Relaxed structures from a DFT study of Ir on Mg's site in MgAl2O4 (Fd-3m)

They can include metastable forms and reference structures, such as a clean host or a free molecule. Learned potentials proposed many of the starting structures, and made any amorphous part.

A periodic cell (Al24IrMg11O48, charge -1, atomic moments summing to 1.8 μB), relaxed in r2SCAN with forces of up to 0.38 eV/Å left:
84
Lattice="-8.0847 -4.0424 4.0424 -4.0424 4.0424 8.0847 -4.0424 8.0847 -4.0424" pbc="T T T"
Al -4.078 5.962 -1.992
Al -6.109 8.045 -2.007
O -6.003 6.123 -1.906
O -9.977 3.914 -0.217
O -6.003 7.941 -0.084
Al -1.973 2.02 -0.032
Al -8.128 4.045 -0.033
Al -6.102 6.033 -0.003
O -4.209 6.072 -0.035
O -3.936 1.909 0.084
O -6.214 4.127 0.092
O -7.998 5.946 0.085
Mg -7.066 1.048 0.942
Ir -11.548 4.996 1.032
Mg -7.108 9.106 0.979
O -3.971 0.091 1.902
O -10.259 1.879 1.888
O -2.168 1.896 1.893
O -7.999 4.15 1.88
O -6.214 5.94 1.901
O -8.228 -0.031 2.001
Al -4.058 2.013 1.986
Al -6.09 4.041 1.992
Al -8.126 6.061 1.988
O -5.961 2.14 2.095
O -4.168 3.922 2.096
O -9.974 6.244 2.124
O -8.203 7.992 2.108
O -12.297 3.704 2.335
Mg -5.121 -1.044 3.036
Mg -9.18 3.075 2.957
Mg -5.093 7.069 3.003
O -8.118 -1.701 3.687
O -9.995 -0.102 3.891
O -4.161 2.145 3.892
O -5.954 3.95 3.893
O -8.218 6.168 3.91
O -10.023 7.982 3.912
Al -8.077 0.095 3.952
Al -6.06 2.059 4.016
Al -4.029 4.042 3.985
Al -10.14 6.058 4
Al -8.114 8.073 4.008
O -6.169 0.181 4.109
O -7.985 1.979 4.095
Al -12.161 3.983 4.116
O -6.211 8.186 4.113
O -10.244 4.144 4.163
O -12.044 5.92 4.158
O -8.011 9.962 4.152
Mg -7.085 5.055 5.014
Mg -11.144 9.097 5.013
Mg -11.093 0.976 5.058
O -7.976 0.167 5.891
O -6.16 1.961 5.93
O -3.926 4.174 5.868
O -10.236 5.954 5.938
O -7.993 8.145 5.934
Al -6.073 0.022 6.026
Al -8.071 2.055 6.02
O -12.03 4.142 5.972
Al -10.104 4.056 6.043
Al -12.15 6.067 6.043
Al -6.071 8.076 6.015
O -9.986 2.147 6.133
O -8.196 3.953 6.147
O -14.062 6.161 6.13
O -5.949 6.169 6.118
O -12.242 7.965 6.119
Mg -9.027 -1.059 6.98
Mg -4.997 3.093 7.084
Mg -9.119 7.06 7.065
O -8.191 2.144 7.926
O -9.99 3.942 7.938
O -12.263 6.174 7.937
Al -10.085 2.011 8.021
O -10.193 0.094 8.11
O -12.005 1.915 8.108
Al -8.091 4.049 8.063
Al -14.19 6.081 8.056
O -6.205 4.143 8.185
O -10.201 1.915 9.895
Al -10.109 0.001 10.049
Al -12.108 2.067 9.985

A periodic cell (Al24IrMg11O48, charge -1, atomic moments summing to 1.8 μB), relaxed in r2SCAN with forces of up to 0.49 eV/Å left:
84
Lattice="-8.0847 -4.0424 4.0424 -4.0424 4.0424 8.0847 -4.0424 8.0847 -4.0424" pbc="T T T"
Al -4.039 6.045 -2.018
Al -6.089 8.045 -2.018
O -5.977 6.13 -1.886
O -9.991 3.82 -0.226
O -4.144 6.154 -0.094
O -5.953 7.959 -0.098
Al -2.046 1.987 -0.019
Al -8.107 4.042 0.005
Al -6.05 6.05 0.003
O -3.953 1.88 0.112
O -6.165 4.141 0.117
O -7.946 5.954 0.138
Mg -7.068 0.994 1.011
Mg -7.062 9.098 0.981
Ir -10.928 5.247 1.16
O -3.972 0.061 1.928
O -10.207 1.886 1.914
O -2.162 1.873 1.902
O -7.943 4.165 1.92
O -6.133 5.947 1.922
Al -10.094 -0.011 2.027
Al -4.052 1.983 2.02
Al -6.053 4.026 2.009
O -8.184 -0.127 2.117
O -5.954 2.118 2.122
O -12.331 3.832 2.143
O -4.149 3.906 2.112
Al -8.002 6.092 2.062
Al -10.061 8.167 2.064
O -8.128 8.027 2.164
O -9.807 6.356 2.338
Mg -9.134 3.075 2.99
Mg -5.035 7.077 3.035
Mg -5.119 -1.088 3.089
O -8.303 -1.939 3.812
O -9.999 -0.128 3.937
O -4.16 2.112 3.916
O -5.944 3.921 3.914
Al -8.076 -0.037 4.042
Al -6.076 2.026 4.033
Al -12.114 4.041 4.021
Al -4.027 4.01 4.013
O -8.124 6.199 3.999
O -9.956 8.034 4.003
O -7.985 1.928 4.135
Al -10.061 6.095 4.131
Al -8.055 8.093 4.071
O -6.167 0.139 4.171
O -10.198 4.167 4.184
O -11.981 5.952 4.181
O -6.144 8.188 4.162
O -7.958 9.977 4.163
Mg -11.107 0.994 5.053
Mg -7.061 5.009 5.059
Mg -11.138 9.103 5.067
O -3.928 4.118 5.901
O -7.95 0.139 5.953
Al -8.085 2.026 6.046
O -6.158 1.957 5.962
O -12.002 4.14 5.959
O -10.201 5.947 5.995
Al -14.142 8.04 6.021
O -7.958 8.189 5.98
Al -10.109 4.027 6.072
Al -12.12 6.049 6.073
O -14.008 6.123 6.137
O -5.984 6.17 6.136
O -9.995 2.119 6.166
O -8.204 3.92 6.177
O -12.222 7.959 6.167
Mg -9.025 -1.091 7.002
Mg -5.002 3.061 7.117
Mg -9.084 7.078 7.089
O -8.203 2.114 7.963
O -10.006 3.905 7.973
O -12.219 6.155 7.978
O -10.192 0.061 8.144
Al -10.099 1.983 8.065
Al -8.103 4.012 8.094
Al -14.142 6.038 8.076
O -12.009 1.879 8.164
O -6.213 4.119 8.195
O -10.217 1.872 9.952
Al -12.137 1.988 10.07

A periodic cell (Al24IrMg11O48, charge -3), relaxed in r2SCAN with forces of up to 0.29 eV/Å left:
84
Lattice="-8.0847 -4.0424 4.0424 -4.0424 4.0424 8.0847 -4.0424 8.0847 -4.0424" pbc="T T T"
Al -4.036 6.086 -2.017
Al -6.136 8.045 -1.974
O -5.988 6.128 -1.892
O -9.848 3.781 -0.124
O -4.178 6.162 -0.088
O -5.997 7.947 -0.064
Al -8.055 4.022 -0.002
Al -6.081 6.065 0.006
O -3.997 1.904 0.138
Al -2.074 2.024 0.122
O -6.176 4.14 0.11
O -7.958 5.941 0.119
Mg -7.1 9.15 0.974
Mg -7.075 0.932 1.05
O -10.177 1.887 1.92
O -7.965 4.162 1.915
O -6.174 5.954 1.914
O -4.101 0.019 1.954
Al -4.154 1.928 2.048
Al -6.086 4.046 2.023
Al -8.107 6.086 2.022
Al -10.068 -0.021 2.087
O -2.35 1.808 2.057
O -6.021 2.139 2.136
O -4.203 3.915 2.069
Al -10.053 8.177 2.083
O -12.324 3.875 2.188
O -9.926 6.287 2.203
O -8.128 8.023 2.169
O -8.142 -0.172 2.254
Mg -9.115 3.07 3.01
Mg -5.036 7.075 3.01
Mg -5.333 -1.203 3.164
O -10.1 0.005 3.917
O -4.208 2.119 3.889
O -5.952 3.972 3.897
Al -3.967 4.014 3.911
Al -12.141 4.058 3.999
Al -10.1 6.091 4.009
O -8.139 6.188 3.97
O -9.944 8.023 3.998
Al -6.05 2.089 4.098
O -10.213 4.176 4.137
O -12.016 5.964 4.125
Al -8.055 8.09 4.072
Al -8.077 0.073 4.168
O -6.157 0.227 4.237
O -7.961 1.994 4.178
O -6.112 8.157 4.202
O -7.926 9.966 4.171
Ir -7.235 -2.866 4.277
O -8.568 -1.519 4.801
Mg -11.165 9.129 5.016
Mg -11.149 1.047 5.084
Mg -6.993 5.085 5.088
O -3.845 3.993 5.684
O -12.012 4.151 5.917
O -10.211 5.969 5.925
O -6.067 2.085 6.005
Al -10.097 4.073 6.032
Al -12.118 6.058 6.029
Al -14.13 8.073 6.047
O -7.949 8.181 5.969
O -7.86 0.345 6.106
Al -7.982 2.147 6.087
O -9.969 2.19 6.102
O -12.199 7.944 6.149
O -8.192 4.015 6.168
O -13.999 6.126 6.156
O -5.88 6.142 6.294
Mg -8.98 -1.113 6.791
Mg -9.101 7.079 7.066
Mg -4.839 3.308 7.215
O -10.153 0.057 7.948
Al -10.068 1.959 7.947
O -8.171 2.2 7.928
O -10.025 3.945 7.919
O -12.17 6.104 7.961
O -11.99 1.897 8.128
Al -8.141 4.04 8.134
Al -14.103 6.02 8.096
O -6.277 4.146 8.271
O -10.047 1.839 9.721
Al -11.964 1.871 10.164

A periodic cell (Al24IrMg11O48, charge -3), relaxed in r2SCAN with forces of up to 0.26 eV/Å left:
84
Lattice="-8.0847 -4.0424 4.0424 -4.0424 4.0424 8.0847 -4.0424 8.0847 -4.0424" pbc="T T T"
Al -4.02 6.101 -2.002
Al -6.12 8.036 -1.98
O -5.967 6.127 -1.859
O -9.917 3.873 -0.194
O -4.129 6.157 -0.067
O -5.968 7.967 -0.067
Al -2.064 1.921 0.005
Al -8.1 4.064 -0.008
Al -6.054 6.069 0.013
O -3.985 1.887 0.119
O -6.169 4.16 0.113
O -7.945 5.97 0.128
Mg -7.086 9.157 0.975
Mg -7.074 0.986 1.067
O -2.233 1.834 1.922
O -7.955 4.186 1.919
O -6.155 5.973 1.919
O -4.1 0.067 2.007
O -10.156 1.893 1.952
Al -4.093 1.968 2.028
Al -6.053 4.061 2.002
Al -8.06 6.111 2.029
Al -10.05 -0.015 2.059
O -5.98 2.179 2.127
O -4.147 3.936 2.058
O -8.13 -0.206 2.191
O -12.301 3.873 2.189
O -9.875 6.303 2.233
O -8.108 8.052 2.183
Mg -9.082 3.076 3.025
Mg -5.037 7.1 3.026
Mg -5.33 -1.135 3.228
O -8.598 -2.812 3.514
O -4.124 2.175 3.866
O -5.916 4.001 3.89
Al -3.928 4.018 3.927
O -9.918 -0.205 3.978
Al -12.114 4.065 4.008
Al -10.079 6.111 4.048
O -8.15 6.221 3.958
O -9.924 8.051 4
Al -6.018 2.155 4.1
Al -8.031 8.134 4.077
Al -7.901 -0.061 4.206
O -7.935 1.99 4.176
O -10.188 4.185 4.152
O -11.979 5.97 4.162
O -6.116 8.236 4.17
O -7.927 10.034 4.181
O -5.992 0.379 4.255
Ir -7.26 -2.268 4.847
Mg -11.041 0.986 5.034
Mg -7.081 5.043 5.029
Mg -11.133 9.158 5.021
O -3.795 3.989 5.724
O -11.995 4.16 5.938
O -6.082 2.142 6.027
O -10.188 5.972 5.952
Al -14.086 8.035 5.984
O -7.938 8.237 5.993
Al -5.986 0.139 6.122
O -7.852 0.379 6.12
O -9.983 2.177 6.131
Al -8.008 2.154 6.092
Al -10.107 4.06 6.055
O -13.966 6.126 6.141
Al -12.095 6.069 6.053
O -6.056 6.24 6.059
O -12.173 7.965 6.139
O -8.22 4 6.193
Mg -8.88 -1.135 6.776
Mg -9.083 7.1 7.071
Mg -4.911 3.311 7.198
O -10.101 0.065 8.014
Al -10.083 1.968 8.017
O -8.244 2.175 7.986
O -10.052 3.936 7.96
O -12.175 6.156 7.978
O -11.991 1.887 8.126
Al -14.11 6.102 8.088
Al -8.184 4.017 8.183
O -6.387 3.987 8.314
O -10.186 1.835 9.876
Al -12.099 1.919 10.05

A periodic cell (Al24IrMg11O48, charge -1, atomic moments summing to 1.8 μB), relaxed in r2SCAN with forces of up to 0.29 eV/Å left:
84
Lattice="-8.0847 -4.0424 4.0424 -4.0424 4.0424 8.0847 -4.0424 8.0847 -4.0424" pbc="T T T"
Al -4.024 6.084 -2.046
O -5.958 6.155 -1.928
O -9.85 3.785 -0.212
O -4.153 6.187 -0.139
O -5.97 7.952 -0.105
Al -8.019 4.011 -0.033
Al -6.061 6.066 -0.018
O -3.999 1.927 0.146
Al -2.112 2.076 0.136
O -6.151 4.152 0.102
O -7.961 5.937 0.086
Ir -11.184 5.132 0.384
Mg -7.084 9.11 0.967
Mg -7.084 0.958 1.069
O -4.047 0.073 1.945
O -10.17 1.891 1.886
O -7.97 4.16 1.881
O -6.169 5.96 1.893
Al -2.079 -0.009 2.048
Al -6.079 4.063 2.029
Al -8.104 6.074 1.992
Al -10.081 -0.015 2.076
O -2.331 1.861 2.051
Al -4.139 1.989 2.068
O -12.29 3.935 2.117
O -4.188 3.944 2.124
O -9.985 6.251 2.135
O -8.159 7.995 2.134
O -6.012 2.154 2.158
O -8.135 -0.203 2.272
Mg -9.112 3.074 2.998
Mg -5.027 7.057 3.006
Mg -5.164 -1.056 3.109
O -10.093 -0.001 3.931
O -4.21 2.141 3.946
O -5.956 3.984 3.935
O -8.168 6.167 3.925
Al -4.013 4.026 3.997
Al -12.123 4.061 3.99
Al -10.103 6.07 4.002
O -9.948 7.996 3.957
Al -8.056 8.07 4.045
Al -6.079 2.083 4.091
O -10.212 4.164 4.132
O -12.008 5.955 4.118
O -7.919 9.968 4.14
Al -8.127 0.108 4.178
O -6.196 0.189 4.214
O -7.985 1.998 4.184
O -6.115 8.135 4.189
O -8.526 -1.564 4.719
Mg -11.125 9.111 5.011
Mg -11.163 1.069 5.084
Mg -7.031 5.098 5.098
O -12.003 4.133 5.918
O -3.854 4.065 5.864
O -10.199 5.952 5.924
Al -14.065 8.005 5.93
O -7.943 8.172 5.946
O -6.12 2.035 5.993
Al -10.103 4.06 6.047
Al -12.09 6.03 6.025
Al -6.04 0.074 6.103
O -7.91 0.324 6.097
Al -8.037 2.131 6.108
O -13.984 6.106 6.131
O -12.174 7.927 6.126
O -9.988 2.172 6.161
O -8.198 4.002 6.195
O -5.854 6.128 6.313
Mg -8.997 -1.095 6.844
Mg -9.102 7.081 7.053
Mg -4.983 3.14 7.164
Al -10.076 2.001 8.036
O -8.189 2.197 7.987
O -10.029 3.939 7.968
O -12.172 6.109 7.951
O -10.164 0.065 8.08
Al -8.131 4.066 8.13
Al -14.09 5.988 8.062
O -11.993 1.898 8.186
O -6.236 4.187 8.25
O -10.123 1.842 9.904
Al -12.03 1.932 10.114

A periodic cell (Al24IrMg11O48, charge -3), relaxed in r2SCAN with forces of up to 0.37 eV/Å left:
84
Lattice="-8.0847 -4.0424 4.0424 -4.0424 4.0424 8.0847 -4.0424 8.0847 -4.0424" pbc="T T T"
Al -4 5.993 -2.008
O -5.933 6.178 -1.947
O -9.963 3.875 -0.229
O -5.94 7.976 -0.169
Al -8.15 4.066 -0.056
Al -6.095 6.074 -0.05
O -4.185 6.068 -0.058
O -4.051 1.903 0.092
Al -2.022 1.887 0.106
O -6.241 4.166 0.065
O -8.011 5.981 0.056
Mg -7.077 1.038 0.947
Mg -7.111 9.118 0.903
Al -2.003 0.046 1.943
O -4.199 0.06 1.937
O -10.165 1.822 1.901
O -8.019 4.183 1.87
O -6.232 5.983 1.864
O -8.201 -0.055 2.005
O -2.464 1.903 2.004
Al -4.234 1.961 2.016
Al -6.13 4.082 1.992
Al -8.142 6.096 1.978
O -6.074 2.191 2.127
O -4.258 3.945 2.08
O -8.152 8.024 2.124
O -9.951 6.279 2.156
O -11.982 3.708 2.301
Mg -9.161 3.075 2.967
Mg -5.069 7.057 2.982
Mg -5.363 -1.12 3.113
O -7.459 -1.608 3.605
O -9.902 -0.195 3.947
O -4.243 2.178 3.924
O -6 4.004 3.907
O -8.173 6.186 3.945
Al -7.997 0.051 4.022
Al -12.102 4.015 4.047
Al -4.035 4.023 3.965
Al -10.113 6.084 3.99
O -9.968 8.023 3.963
Al -8.061 8.079 4.021
O -7.996 1.974 4.131
Al -6.09 2.133 4.108
O -12.008 5.942 4.145
O -6.163 8.157 4.129
O -6.084 0.314 4.211
O -10.184 4.168 4.173
O -7.949 9.946 4.157
Ir -7.959 -2.964 4.944
Mg -11.099 0.902 5.035
Mg -11.15 9.16 5
Mg -7.081 5.07 5.104
O -3.896 4.128 5.837
O -7.931 0.2 5.941
O -12.031 4.136 5.919
O -10.231 5.96 5.929
Al -8.069 2.069 6.049
O -6.159 2.052 6.026
Al -10.122 4.042 6.023
Al -12.131 6.07 6.012
O -7.932 8.143 5.969
Al -6.035 0.077 6.081
O -10.021 2.118 6.087
O -14.031 6.119 6.098
O -12.21 7.961 6.093
O -8.262 3.955 6.153
O -5.866 6.12 6.217
Mg -8.996 -1.222 6.788
Mg -9.145 7.091 7.05
Mg -4.949 3.27 7.264
O -8.27 2.103 7.903
O -10.098 3.895 7.901
O -12.229 6.163 7.91
O -10.208 0.001 8.02
Al -10.114 1.911 7.953
O -12.023 1.882 8.11
Al -8.263 4.012 8.125
Al -14.147 6.073 8.051
O -6.497 4.026 8.186
O -10.124 1.811 9.771
Al -10.089 -0.052 10.009
Al -12.036 2.005 10.032
Al -14.087 3.991 10.094

A periodic cell (Al24IrMg11O48, charge -1, atomic moments summing to 1.8 μB), relaxed in r2SCAN with forces of up to 0.34 eV/Å left:
84
Lattice="-8.0847 -4.0424 4.0424 -4.0424 4.0424 8.0847 -4.0424 8.0847 -4.0424" pbc="T T T"
Al -4.037 6.078 -2.047
O -5.963 6.16 -1.922
O -9.756 3.703 -0.153
O -4.157 6.174 -0.121
O -5.977 7.964 -0.097
Al -2.109 2.066 0.034
Al -7.976 3.981 -0.017
Al -6.051 6.067 -0.009
O -3.986 1.913 0.138
O -6.121 4.142 0.112
O -7.936 5.919 0.101
Ir -11.059 4.996 0.593
Mg -7.036 0.973 1.049
Mg -7.081 9.096 1
O -3.986 0.092 1.948
O -10.205 1.878 1.884
O -2.201 1.913 1.941
O -7.93 4.143 1.898
O -6.155 5.952 1.906
Al -2.048 -0.001 2.036
Al -6.05 4.055 2.038
Al -8.094 6.057 2.002
O -8.204 -0.103 2.149
Al -4.075 2.01 2.057
O -8.183 7.981 2.119
O -5.963 2.146 2.155
O -12.314 3.913 2.167
O -4.155 3.942 2.152
O -9.97 6.245 2.167
Mg -9.137 3.075 2.963
Mg -5.028 7.058 3.024
Mg -5.115 -1.062 3.116
O -10.094 -0.032 3.914
O -5.948 3.952 3.945
O -8.183 6.166 3.925
O -9.985 7.992 3.939
O -8.406 -1.704 4.025
O -4.166 2.143 3.951
Al -12.13 4.045 4.015
Al -10.105 6.062 4.016
Al -8.085 8.072 4.028
Al -8.144 0.092 4.067
Al -6.073 2.055 4.07
Al -4.031 4.047 4.051
O -10.216 4.151 4.142
O -12.009 5.945 4.143
O -6.158 8.145 4.147
O -7.941 9.962 4.131
O -6.204 0.167 4.166
O -7.999 1.977 4.157
Mg -11.113 9.103 5.036
Mg -11.153 1.047 5.075
Mg -7.078 5.054 5.058
O -12.004 4.126 5.929
O -3.909 4.142 5.936
O -10.192 5.939 5.927
O -7.983 8.182 5.931
O -7.984 0.18 5.972
O -6.164 1.962 5.981
Al -12.094 6.033 6.04
Al -14.1 8.044 6.033
Al -6.069 0.023 6.07
Al -8.078 2.058 6.083
Al -10.103 4.04 6.051
O -13.999 6.122 6.14
O -12.177 7.939 6.14
Al -6.081 8.075 6.071
O -10 2.14 6.181
O -8.202 3.949 6.186
O -5.977 6.169 6.194
Mg -9.06 -1.044 7.019
Mg -9.092 7.067 7.049
Mg -5.01 3.092 7.145
O -12.128 6.07 7.932
O -8.2 2.142 7.982
O -9.999 3.921 7.974
Al -10.106 2.012 8.083
Al -8.11 4.039 8.112
Al -14.086 5.962 8.063
O -10.192 0.089 8.171
O -12.009 1.907 8.206
O -6.227 4.173 8.218
O -10.199 1.894 9.972
Al -12.126 2.019 10.169

A periodic cell (Al52IrMg25O104, charge +1, atomic moments summing to 1.8 μB), relaxed in r2SCAN:
182
Lattice="12.1271 4.0424 0 4.0424 0 12.1271 0 -12.1271 4.0424" pbc="T T T"
Mg 9.09 1.001 0.998
O 1.912 -2.157 1.907
O 9.996 -2.133 1.905
O 4.18 0.107 1.907
O 12.235 0.089 1.9
Al 2.025 -4.062 2.026
Al 8.085 -2.024 2.02
Al 6.087 -0.003 2.027
Al 12.121 1.973 2.006
O 3.935 -4.157 2.13
O 6.179 -1.912 2.13
O 7.985 -0.113 2.132
O 10.209 2.125 2.119
Mg 7.055 -5.041 3.024
Mg 3.036 -1.014 3.011
Mg 11.099 -1.003 3.026
O 6.167 -8.199 3.926
O 3.934 -5.951 3.931
O 2.132 -4.147 3.931
O 10.183 -4.119 3.926
O 7.974 -1.906 3.932
O 6.179 -0.103 3.931
O 12.021 2.139 3.909
Al 8.068 -8.084 4.033
Al 2.028 -6.047 4.04
O 11.907 -5.843 4.012
Al 4.044 -4.035 4.042
Al 6.064 -2.016 4.042
Al 8.088 0.003 4.044
Al 10.103 2.021 4.037
O 4.165 -10.236 4.143
O 1.895 -7.963 4.149
O 9.984 -7.954 4.147
Al 10.019 -6.033 4.053
Al 12.098 -3.955 4.054
O 4.153 -2.122 4.149
O 1.91 0.113 4.126
O 8.158 -6.167 4.154
O 5.951 -3.925 4.155
O 12.235 -2.095 4.155
O 9.998 0.119 4.154
O 8.196 1.917 4.151
Ir 1.01 -11.119 4.896
Mg 5.061 -7.065 5.046
Mg 5.051 1.013 5.043
Mg 13.141 1.021 5.048
Mg 9.077 -3.012 5.069
O 5.973 -10.217 5.942
O 8.174 -7.975 5.946
O 1.916 -6.153 5.95
O 9.998 1.922 5.949
Al 4.09 -10.103 6.047
O 9.968 -6.171 5.955
O 4.151 -3.922 5.954
O 12.235 -3.904 5.956
O 5.954 -2.123 5.954
O 8.197 0.117 5.954
O 2.172 -9.958 6.13
O 11.978 -8.235 6.13
Al 10.058 -8.09 6.05
Al 2.027 -8.038 6.051
Al 8.061 -6.06 6.075
Al 6.058 -4.035 6.068
Al 4.046 -2.015 6.06
Al 12.128 -1.994 6.074
Al 2.026 0 6.06
Al 10.108 0.011 6.067
O 3.94 -8.191 6.161
O 6.163 -5.948 6.179
O 7.967 -4.15 6.177
O 2.135 -1.901 6.172
O 10.217 -1.899 6.174
O 3.934 -0.101 6.172
O 12.02 -0.092 6.175
Mg 7.073 -9.097 7.077
Mg 11.113 -5.05 7.059
Mg 3.038 -5.041 7.076
Mg 7.078 -1.007 7.069
O 3.925 -10.002 7.95
O 2.128 -8.206 7.952
O 10.224 -8.192 7.953
O 7.967 -5.959 7.978
O 6.169 -4.151 7.979
O 3.937 -1.898 7.981
O 12.022 -1.9 7.975
O 10.217 -0.103 7.976
Al 2.022 -10.11 8.091
Al 4.044 -8.085 8.074
Al 12.13 -8.086 8.094
Al 6.057 -6.064 8.087
Al 8.083 -4.044 8.083
Al 10.109 -2.017 8.081
Al 4.039 -0.001 8.08
Al 12.13 0.011 8.085
Al 14.15 2.025 8.085
O 5.949 -7.981 8.191
O 4.146 -6.179 8.191
O 12.243 -6.182 8.168
O 9.996 -3.931 8.186
O 8.193 -2.127 8.196
O 5.952 0.114 8.2
O 14.044 0.118 8.193
O 12.243 1.921 8.194
Mg 9.094 -7.082 9.089
Mg 5.051 -3.032 9.097
Mg 13.14 -3.035 9.082
Mg 9.098 1.011 9.098
O 4.145 -7.986 9.985
O 12.242 -7.977 9.987
O 5.946 -6.184 9.994
O 14.04 -6.177 9.985
O 8.196 -3.94 9.989
O 10.003 -2.135 9.989
O 4.166 0.125 10.043
O 12.243 0.115 9.992
O 14.044 1.914 9.995
Al 8.084 -10.104 10.104
Al 6.058 -8.09 10.102
Al 4.036 -6.073 10.099
Al 12.126 -6.065 10.099
Al 10.111 -4.049 10.095
Al 8.1 -2.037 10.101
Al 6.08 -0.016 10.07
Al 14.15 -0.002 10.1
Al 12.132 2.025 10.1
O 6.169 -9.999 10.216
O 7.97 -8.197 10.217
O 10.22 -5.962 10.203
O 3.935 -4.16 10.212
O 12.024 -4.159 10.203
O 6.177 -1.908 10.227
O 14.255 -1.917 10.209
O 7.973 -0.115 10.228
O 10.221 2.13 10.211
Mg 3.028 -9.098 11.11
Mg 11.12 -9.093 11.116
Mg 7.084 -5.075 11.102
Mg 11.138 -1.024 11.101
Mg 15.148 3.022 11.131
O 7.967 -10 12.025
O 6.167 -8.203 12.024
O 14.266 -8.185 12.022
O 3.927 -5.969 12.011
O 12.022 -5.961 12.008
O 10.222 -4.163 12.005
O 8.008 -1.946 12.006
O 14.259 -0.116 12.011
O 12.025 2.137 12.01
Al 6.067 -10.101 12.122
Al 8.085 -8.086 12.127
Al 10.108 -6.07 12.119
Al 4.039 -4.066 12.115
Al 12.128 -4.05 12.118
Al 6.092 -2.109 12.131
Al 14.146 -2.028 12.119
O 6.284 -0.221 12.091
Al 8.173 -0.032 12.132
Al 10.124 2.021 12.115
O 4.153 -10.216 12.244
O 9.995 -7.979 12.233
O 8.196 -6.18 12.234
O 5.958 -3.97 12.233
O 14.041 -3.943 12.239
O 4.169 -2.147 12.228
O 12.241 -2.14 12.233
O 10.034 0.103 12.232
Mg 5.051 -7.075 13.14
Mg 13.136 -7.071 13.14
Mg 9.118 -3.054 13.143
O 8.194 -7.977 14.037
O 9.996 -6.176 14.032
O 12.232 -3.938 14.031
O 5.941 -10.229 14.087
Al 4.027 -10.09 14.115
Al 10.106 -8.086 14.141
Al 8.089 -6.066 14.146
Al 14.134 -4.032 14.146
O 3.929 -8.198 14.275
O 12.016 -8.19 14.256
O 6.174 -5.96 14.261
O 14.262 -5.951 14.274
Mg 7.086 -9.083 15.173
